Computed values

compound; space group; expt.; theory; calculated VBM–CBM gap [eV]
cesium tetrafluoroantimonate(III); C2; -; mBJ; 5.64
AgCNS; C2/c; AgCNS (C2/c): band gap = 3.4 eV (powder, nanostructure, diffuse reflectance); GW (G₀W₀@r2SCAN); 3.79